First-principles data

- monoclinic cuprous chromite in No. 12: rSCAN largest atomic spin magnetic moment 2.676 Bohr magnetons; vs measured: CuCrO2 (R-3m): ordered moment 2.8 μB (for Cr, give or take 0.2, the largest moment of an elliptical helix, at 5 K, by neutron diffraction, on a single crystal)
- tetragonal ordered Hf1.5Zr0.5CN in No. 139, sulfur-on-nitrogen substitution (S_N), 1 out of 8: r²SCAN (remark: doubtful: two programs disagree under PBEsol) ΔE_sub 2.30 eV
- (100)-oriented tetragonal ordered InAs0.6Sb0.4 surface in No. 119, film thickness 8.9 Å: r²SCAN electron affinity 3.94 eV
- monoclinic SnGeBiSb3Te8 in No. 6: r²SCAN average distance from Ge to its 6 nearest neighbors 3.030 Å, average distance from Sn to its 6 nearest neighbors 3.088 Å
- Ta5Nb in P2/m, (100) surface, 8.5 Å film: PET-OMat-S (machine-learned potential) surface energy γ 2.50 J/m2
- YSc2InN4 in I-4m2, neutral N vacancy (next to 1 In, 3 Sc and 2 Y), 32-atom cell, from the pure elements: MACE-MPA-0 (machine-learned potential) energy of formation 2.58 eV
- YF3 in Pm-3m: PBE CBM effective mass 0.66 m0
- (11-20)-oriented trigonal zinc silicon nitride surface in No. 156, film thickness 4.6 Å: PBE0@PBE ionization potential 6.97 eV
- orthorhombic magnesium diselenite in No. 60, neutral interstitial magnesium (Mg_i), 32 atoms/cell: r²SCAN max. displacement of host atoms 1.299 Å
- (001)-oriented face-centered cubic lead surface, film thickness 9.8 Å: WC density of states within about 0.2 eV of the Fermi energy 0.440 states/eV per atom
- (100)-oriented monoclinic ordered MnSi0.5Ge0.5 surface in No. 4, film thickness 4.6 Å: LDA density of states within about 0.2 eV of the Fermi energy 0.751 states/eV per atom, spin polarisation of the electronic states near the Fermi level -8.05 %, largest atomic spin magnetic moment 2.619 Bohr magnetons
- hexagonal ordered CuSe0.25Te0.75 in No. 187, phosphorus-on-tellurium substitution (P_Te) (site 1 of 2), 1 out of 12: PBE density of states within about 0.4 eV of the Fermi energy 0.485 states/eV per atom
- rhombohedral ordered GaTe0.5Se0.5 in No. 160, ultrathin sheet, 2L: LDA (remark: doubtful) electron affinity 4.05 eV
- TiW2Se3Te3, ultrathin sheet: PBEsol average distance from each atom to its closest neighbor 2.592 Å, thickness between the outermost atoms 3.424 Å, lattice constant a 5.979 Å, average distance from Ti to its 6 nearest neighbors 2.646 Å, average distance from W to its 6 nearest neighbors 2.623 Å
- 1T-platinum diselenide in No. 164, ultrathin sheet, 2L: LDA calculated Eg^dir 0.740 eV
- MoW2S6, neutral molybdenum vacancy (V_Mo) in a sheet, 36-atom supercell, elemental reference states: PBEsol energy of formation 7.27 eV
- (100)-oriented ε-Ag3Sn surface, film thickness 4.9 Å: PBE density of states within about 0.2 eV of the Fermi energy 0.531 states/eV per atom
- LiAg3O2 in Ibam, neutral Ag vacancy (4-fold site), 24-atom cell, from the pure elements: PBEsol energy of formation 1.09 eV
- Nb2VCN2 in I4/mmm, (110) surface, 4.3 Å film: PBEsol electron work function 3.42 eV
- orthorhombic ordered Sc0.6Al0.4N in No. 71: LDA CBM effective mass 0.29 m0
- FeCo2, (0001) thin film, roughly 12 Å in thickness, a {111} face of the cubic parent, outermost cobalt substituted with palladium: PBE (remark: doubtful) net magnetization 1.55 Bohr magnetons per atom
- (010)-oriented monoclinic PdNiGe2 surface in No. 11, film thickness 3.6 Å: PET-OMat-S (machine-learned potential) surface energy γ 0.91 J/m2
- orthorhombic SrCaSi in No. 62: PET-OMat-S (machine-learned potential) volume 30.4 Å3/atom; vs measured: volume 30.63 Å³/atom (diffraction)
- (110)-oriented orthorhombic Al3PN2 surface in No. 36, film thickness 5.0 Å: HSE06 electron affinity 3.57 eV